HSE06 predicts that tetragonal NiAlAtO6 (space group #102) has a computed least direct gap of 1.07 eV and a computed band gap with spin-orbit coupling of 1.07 eV. HSE06 predicts that orthorhombic NaCa2Br5 (space group #63) has a computed least direct gap of 5.53 eV and a computed band gap with spin-orbit coupling of 5.47 eV. HSE06 predicts that ScNpZrO6 (space group P42nm) has a computed least direct gap of 3.23 eV. HSE06 predicts that tetragonal MgGa2SnAs4 (space group #121) has a computed least direct gap of 1.17 eV, a computed band gap with spin-orbit coupling of 1.05 eV and a computed least direct gap with spin-orbit coupling of 1.05 eV. HSE06 gives monoclinic MgSO3 (space group #14) a computed least direct gap of 6.73 eV and a computed band gap with spin-orbit coupling of 6.72 eV. HSE06 predicts that orthorhombic Sn2(PO4)Cl (space group #40) has a computed least direct gap of 3.54 eV, a computed band gap with spin-orbit coupling of 3.48 eV and a computed least direct gap with spin-orbit coupling of 3.51 eV. HSE06 gives Tb2TeSe2 (space group Immm) (remark: 4f levels left out) a computed least direct gap of 2.49 eV, a computed band gap with spin-orbit coupling of 1.86 eV and a computed least direct gap with spin-orbit coupling of 2.41 eV. HSE06 predicts that orthorhombic K4Au2SbAs (space group #38) has a computed least direct gap of 1.58 eV, a computed band gap with spin-orbit coupling of 1.42 eV and a computed least direct gap with spin-orbit coupling of 1.49 eV. HSE06 gives orthorhombic TlAlVF6 (space group #74) a computed least direct gap of 2.65 eV and a computed band gap with spin-orbit coupling of 2.29 eV. HSE06 predicts that AcAgHg2F8 (space group I-4m2) has a computed least direct gap of 2.53 eV, a computed band gap with spin-orbit coupling of 2.36 eV and a computed least direct gap with spin-orbit coupling of 2.36 eV. HSE06 predicts that orthorhombic NaSF5 (space group #62) has a computed least direct gap of 7.06 eV and a computed band gap with spin-orbit coupling of 7.05 eV. r2SCAN+U+rVV10 gives trigonal KFeRhCl6 (space group #149) a computed least direct gap of 1.89 eV. HSE06 predicts that rhombohedral MnSe (space group #166) has a computed least direct gap of 2.81 eV. In the lab, MnSe (F-43m) shows a band gap of 3.4 eV (film). r2SCAN+U+rVV10 predicts that FeHfBr6 (space group C2/c) has a computed least direct gap of 2.90 eV and a computed band gap with spin-orbit coupling of 2.87 eV. HSE06 gives monoclinic Ag2HgSnSe2S2 (space group #5) a computed least direct gap of 0.75 eV, a computed band gap with spin-orbit coupling of 0.71 eV and a computed least direct gap with spin-orbit coupling of 0.71 eV. HSE06 predicts that monoclinic Na2Te2O5 (space group #15) has a computed least direct gap of 4.11 eV, a computed band gap with spin-orbit coupling of 4.05 eV and a computed least direct gap with spin-orbit coupling of 4.07 eV.